Calculated properties

Crystal; Symmetry; System; Theory; Result; expt.
AlYSi₂O₇; C2; -; DFT-PBEsol; average volume per atom 10.9 Å3/atom; -
VWO5; I4mm; at 6 GPa; DFT-PBE; electronic DOS in a window of about ±0.2 eV centered on the Fermi energy 0.310 states/eV per atom; -
21R-silicon carbide; R3m; +1.5% uniaxial strain along [0001]; DFT-PBE; "hole effective mass (harmonic mean over directions) 0.687 m_e; E(ε) − E(0) 3.742 meV atom⁻¹; applied uniaxial stress (σ > 0 for tension) 7.634 GPa"; unstrained SiC (4H, P63mc): hole mass 1 m_e (density-of-states)
Sn₂GeC; P4̄m2; +2% biaxial strain in the (001) plane; DFT-PBE; average volume per atom 23.0 Å3/atom; -
PbEuS₂; R3̄m; -1.5% biaxial strain in the (0001) plane; DFT-PBE; magnetic moment per atom 1.75 μB per atom; -
Pt₂SnS₂Te₃Se; -; two-dimensional crystal, -2.4% uniaxial strain along a shortest lattice vector; DFT-r2SCAN; "lattice parameter along the a axis 6.438 Å; lattice constant b 6.598 Å; mean distance to the closest neighbouring atom 2.522 Å; thickness t measured between outermost atomic centres 3.252 Å; shortest S–neighbor distance in the first coordination shell 2.385 Å; maximum distance from S to its first-shell neighbors 2.583 Å"; -
GeF2; Pnma; -; PBE+D3(BJ); "lattice parameter along the a axis 8.434 Å; lattice constant b 5.338 Å; cell length c 4.375 Å; theoretical density 3.731 g/cm^3; mean distance to the closest neighbouring atom 1.901 Å; shortest Ge–neighbor distance in the first coordination shell 1.855 Å"; GeF2 (orthorhombic, P212121): density 3.64 g/cm³ (298 K)
β-nickel diarsenide; -; +0.8% biaxial strain in the (001) plane; rev-vdW-DF2; average volume per atom 16.9 Å3/atom; unstrained NiAs2 (Pnnm): volume 16.29 Å³/atom (diffraction)
Tl₉Sb₂AsS₉; P3m1; +3% biaxial strain in the (11-20) plane, other dimensions held; HSE06@PBE; calculated minimum direct band gap 2.278 eV; -
Al2AsSb; R3m; -; DFT-r2SCAN; lowest zone-centre optic mode frequency (negative when imaginary) 61.99 1/cm; -
GeBi2Te4; -; sheet, +3% biaxial strain in its plane; HSE06@PBE; calculated energy gap 0.41 eV; -
MnCuO₂; P1̄; at 2.5 GPa; LDA+U; magnetic moment per atom 0.00 μB per atom; -